First-principles data

hybrid DFT (HSE06) gives Sr2ZnCuAs2 (P-6m2) (remark: without LO-TO splitting) an ω_max(Γ) of 239 cm^-1.

Experimentally, unstrained SiP (Cmc21) has a band gap of 1.71 eV. sX-LDA gives SiP (R-3m) (+2% biaxial strain in the (0001) plane) a calculated smallest valence-to-conduction band gap at the same k-point of 1.739 eV.

hybrid DFT (HSE06) predicts that Co3Zn (P4/mmm) has a wavenumber of the lowest-lying optical phonon at the Brillouin zone centre (negative if imaginary) of 132.9 cm^-1.

DFT-PBEsol gives Ag1 Ca2 Ga1 (P4/mmm, No. 123) an incompressibility of 43 GPa.

DFT (LDA) predicts that Br1 Cl1 Ge3 S2 (Cm, No. 8) has an electron band mass of 0.27 m_0.

PET-MAD-S 1.6 (machine-learned potential) gives Al5 Si3 Sr2 (P-4m2, No. 115) (remark: without LO-TO splitting) an ω_max(Γ) of 364 cm^-1.

optB88-vdW predicts that Cd3 Hg3 S2 Se4 (P1, No. 1) has a cell volume per atom of 28.8 Å^3/atom.

hybrid DFT (HSE06) predicts that As1 Na2 Se4 Tl1 (I-42m, No. 121) has a calculated bandgap of 2.31 eV.

DD-r2SCANH gives Cs2 Na1 O9 Ta3 (P-3m1, No. 164) a calculated smallest valence-to-conduction band gap at the same k-point of 3.804 eV.

DFT-PBEsol predicts that Zn2WMoN4 (P-6m2) (remark: doubtful: the gap is so narrow that the bands may be inverted) has a hole effective mass mh* harmonically averaged over directions of 0.734 m_0.

OFR2 gives Ti2NbSi2 (P4/mbm) (-3% uniaxial strain along [110]) a DOS within ~0.2 eV of EF of 0.471 states/eV per atom, a strain energy of 12.76 meV/atom and an applied uniaxial stress (σ > 0 for tension) of -8.800 GPa.

DFT (r2SCAN) predicts that C1 N2 V1 Zr2 (Imm2, No. 44) has a formation energy of -1.36 eV/atom.

PET-OMAD-S (machine-learned potential) gives Ag1 Ga1 Zr1 (P-6m2, No. 187) an incompressibility of 108 GPa.

DFT (r2SCAN) predicts that Cd3HgSe4 (R3m) has a wavenumber of the lowest-lying optical phonon at the Brillouin zone centre (negative if imaginary) of 20.47 cm^-1.

SOGGA11 gives Al2 In1 N3 (P3m1, No. 156) a cell volume per atom of 12.0 Å^3/atom.

r2SCAN-L gives ScAgCd2 (Fm-3m) a DOS within ~0.2 eV of EF of 0.477 states/eV per atom and a Fermi velocity averaged over the Fermi surface of 5.452 10⁵ m/s.

DFT (r2SCAN) predicts that Pb2 S2 Se3 Sn3 (Imm2, No. 44) has a density ρ of 6.479 g/cm^3, an average nearest-neighbor distance of 2.859 Å, a lattice parameter a of 4.221 Å, a lattice constant b of 6.013 Å, a unit cell dimension c of 21.64 Å and a mean Pb–neighbor distance (6 nearest neighbors) of 3.040 Å.

DFT (r2SCAN) gives La3Cu (P4/mmm) a DOS within ~0.2 eV of EF of 1.362 states/eV per atom, a Fermi velocity averaged over the Fermi surface of 3.332 10⁵ m/s, a Drude ħω_p (rms average over x, y and z) of 4.516 eV, a basal-plane Drude plasma energy ħω_p of 4.732 eV, a ħω_p,c of 4.049 eV and a (ρλ)_avg over directions of 10.62 10⁻¹⁶ Ω m².

MACE-MPA-0 (machine-learned potential) predicts that Ag1 Au2 Ga2 Y1 (P-3m1, No. 164) has a cell volume per atom of 19.4 Å^3/atom.

HSE03 gives CoPt8 (I4/mmm) (+0.75% biaxial strain in the (001) plane) a calculated bandgap of 0.00 eV.

mBEEF predicts that Ag1 H1 Se1 (Aem2, No. 39) (remark: doubtful: it includes the strain energy of another functional's geometry) has a formation energy of -0.06 eV/atom.

DFT-PBEsol predicts that Br2 Fr3 H1 (P-3m1, No. 164) has a maximum zone-centre vibrational frequency of the computational cell of 520.2 cm^-1.

DFT (r2SCAN) predicts that Si1 Sn1 (Pmma, No. 51) ((001) in-plane biaxial strain of +2.4%) has a lattice parameter a of 4.285 Å, a lattice constant b of 4.361 Å, a unit cell dimension c of 5.930 Å, a density ρ of 4.399 g/cm^3, an average nearest-neighbor distance of 2.549 Å and a distance from silicon to the closest atom in its first coordination shell of 2.474 Å.

DFT-PBEsol gives Cu1 Ge2 Si1 Sr1 (I4mm, No. 107) a wavenumber of the lowest-lying optical phonon at the Brillouin zone centre (negative if imaginary) of 110.8 cm^-1, a phonon-limited basal-plane resistivity at 300 K of 9.928 μΩ-cm, a phonon-limited electrical resistivity ρc at 300 K of 62.04 μΩ-cm, an electron-phonon coupling strength λ of 0.334 and a conduction-electron mean free path at 300 K of 14.27 nm.